Simulation summary

Q: What does DFT-PBE give for Pb2FeNbO6 (P4/mmm, No. 123) (+2.4% biaxial strain in the (001) plane) (remark: not the ground state)?
A: The net magnetization is 0.41 μB/atom.

Q: What does DFT-PBE give for bcc iron (Im-3m, No. 229)?
A: The volume per atom is 11.3 Å^3/atom.
As measured, it has a volume of 11.64 Å³/atom (10 K, diffraction).

Task: estimate the DFT-PBE result for hafnium orthosilicate (HfSiO4) (Cmmm, No. 65).
Answer: bulk modulus K 241 GPa

Q: What does DFT-PBE give for manganese distannide (MnSn2) (I4/mcm, No. 140) (+1% uniaxial strain along [100], other dimensions held)?
A: The net magnetization is 0.74 μB/atom.

Q: What does BLYP give for a sheet of ZrSSe?
A: The computed Eg is 0.67 eV.

Q: What does vdW-DF2 give for MnCd3 (P4/mmm, No. 123)?
A: The net magnetization is 0.00 μB/atom.

Task: estimate the RPBE result for AgIn (P-6m2, No. 187).
Answer: volume per atom 22.4 Å^3/atom

Q: What does PBE+D3 give for In2SeS (P-6m2) (+1.6% biaxial strain in the (0001) plane, other dimensions held)?
A: The computed Eg is 0.15 eV.

Task: estimate the DFT (r2SCAN) result for Ni6MoSi6 (P6/mmm, No. 191) (+2.4% biaxial strain in the (0001) plane).
Answer: volume per atom 12.0 Å^3/atom

Q: What does PET-OMAD-S+D3(BJ) (machine-learned potential) give for In2Ga3AlSb6 (P3m1) (+1.5% shear strain between [1-100] and [11-20])?
A: The total energy per atom referenced to zero strain is 0.512 meV per atom and the τ_shear is 0.376 GPa.

Q: What does rigid-ion Morse (force field) give for ordered Sr0.5Ca0.5SnO3 (P4/mmm, No. 123)?
A: The volume per atom is 13.2 Å^3/atom.

Q: What does DFT (LDA) give for BaBi3 (Pm-3m, No. 221)?
A: The ΔHf is -0.54 eV atom⁻¹.

Task: estimate the mBJ result for Cd2ZnTe3 (I-4m2, No. 119).
Answer: computed Eg 1.81 eV

Q: What does PET-OMat-S (machine-learned potential) give for ordered Na0.5Li0.5WO2 (C2/m, No. 12) (+3% uniaxial strain along [010])?
A: The volume per atom is 11.1 Å^3/atom.

Q: What does rev-vdW-DF2 give for ordered VW0.5Mo0.5Te4 (P3m1, No. 156) (-1% biaxial strain in the (0001) plane)?
A: The density of states within about 0.4 eV of the Fermi energy is 0.377 states/eV per atom, the spin polarisation of the electronic states near the Fermi level is -17.90 %, the largest local magnetic moment (spin contribution) is 0.835 μB, the total energy per atom referenced to zero strain is 2.179 meV per atom and the mean biaxial stress (tension positive) is -1.342 GPa.

Q: What does PW91 give for InAlO3 (R3c)?
A: The computed Eg is 2.18 eV.

Q: What does SevenNet-0 (machine-learned potential) give for TaWMoP3 (R3)?
A: The bulk modulus K is 216 GPa.

Task: estimate the SevenNet-l3i5 (machine-learned potential) result for RbNiCl3 (P63/mmc) (-0.75% biaxial strain in the (0001) plane) (remark: without LO-TO splitting).
Answer: ω_max(Γ) 281 cm-1

Task: estimate the DFT-PBE result for rock-salt ZrC (Fm-3m).
Answer: volume per atom 13.1 Å^3/atom
Experiment gives ZrC (Fm-3m) a volume of 12.98 Å³/atom (298 K, diffraction).

Task: estimate the vdW-DF-C09 result for ordered W0.25Mo0.75S2 (Cm, No. 8) (remark: doubtful: it includes the strain energy of another functional's geometry).
Answer: ΔHf -1.17 eV atom⁻¹

Q: What does MS2 give for otavite (cadmium carbonate) (+3% biaxial strain in the (0001) plane)?
A: The me* is 0.52 m_e.

Q: What does DFT-PBEsol give for CoRu3Si8 (Pm-3m, No. 221)?
A: The bulk modulus K is 186 GPa.

Task: estimate the MACE-MPA-0 (machine-learned potential) result for FePd3B4 (Cm, No. 8).
Answer: min. optical phonon freq. at Γ (imag. as negative) 38.42 cm-1

Task: estimate the HSE06@PBE result for ordered Si0.5Ge2.5N4 (Pm, No. 6).
Answer: computed minimum vertical band gap 4.031 eV

Task: estimate the DFT-PBEsol result for SnGe2O6 (C222, No. 21).
Answer: computed Eg 2.55 eV

Q: What does DFT-PBEsol give for Ag4Cu5Sn2Sb (Cm, No. 8) (-3% biaxial strain in the (001) plane)?
A: The computed Eg is 0.00 eV.

Q: What does PET-OMAD-S (machine-learned potential) give for WGeSi (Pmc21, No. 26)?
A: The arithmetic mean of the Voigt and Reuss shear moduli is 129.4 GPa and the VRH Young's modulus is 317.9 GPa.

Q: What does SevenNet-l3i5+D3(BJ) (machine-learned potential) give for InGa3Te4 (P3m1) (+0.5% uniaxial strain along [1-100])?
A: The total energy per atom referenced to zero strain is 0.105 meV per atom and the longitudinal stress in uniaxial tension (+) or compression (−) is 0.217 GPa.

Q: What does DFT-PBEsol give for CoNi (P4/nmm)?
A: The ΔHf is 0.00 eV atom⁻¹.

Task: estimate the rVV10 result for NbPtS2Se2 (C2/m, No. 12).
Answer: ΔHf -0.54 eV atom⁻¹

Task: estimate the rev-vdW-DF2 result for SrSnO2 (P21/m, No. 11) (remark: doubtful).
Answer: lattice parameter b 4.430 Å and c-axis lattice parameter 7.032 Å

Task: estimate the DFT (r2SCAN) result for an atomically thin sheet of ordered W0.5Mo0.5Se2 (+2% biaxial strain in its plane).
Answer: me* 0.37 m_e